diamond cubic silicon [Fd-3m]
functional: LDA
volume: 20 Å³/atom
experiment: volume = 20.02 Å³/atom (298 K, diffraction)

MnTiO3 [R3c], neutral Mn vacancy, 40-atom cell, from the pure elements
functional: PBE
formation energy: 1.2 eV

Ta3Mo2CrN6 [P3m1]
functional: PBEsol
density of states within about 0.4 eV of the Fermi level: 0.435 states/eV per atom

(010) orthorhombic barium iodide surface, slab thickness = 8.2 Å
functional: HSE06@PBE
theoretical band gap: 4.7 eV

MnFePdSi, (110)-oriented film, ≈8-Å-thick layer
functional: PBEsol
net magnetic moment: 1.1 μB/atom

(11-20) ordered InP0.5Sb0.5 surface [R3m], slab thickness = 6.6 Å
functional: SevenNet-l3i5 (machine-learned potential)
surface energy: 0.4 J/m2

indium monotelluride (InTe) [P63/mmc], atomically thin sheet, 1L nanosheet
functional: LDA
remark: doubtful: it includes the strain energy of another functional's geometry
formation energy: -0.2 eV/atom

In2AlGaO6 [Cm]
functional: PBE
bulk modulus: 136 GPa

Sr2TiPbO6 [P4mm]
functional: revPBE
theoretical band gap: 1.5 eV

Cd2HgZn2S5 [R3m]
functional: r2SCAN
mean electron effective mass: 0.14 m_e

ordered W0.5Mo0.5S2 [Cm], atomically thin sheet, 1L nanosheet
functional: PET-OMAD-S+D3(BJ) (machine-learned potential)
formation energy: -0.9 eV/atom

C40 chromium disilicide
functional: PBE
lattice constant a: 4.413 Å
lattice constant c: 6.372 Å
density: 5.014 g/cm³
mean distance to the nearest neighbour: 2.476 Å
shortest distance between two atoms: 2.475 Å
experiment: a = 4.428, c = 6.369 Å (hexagonal CrSi2 type, 300 K), density = 4.988 g/cm³ (C40, X-ray)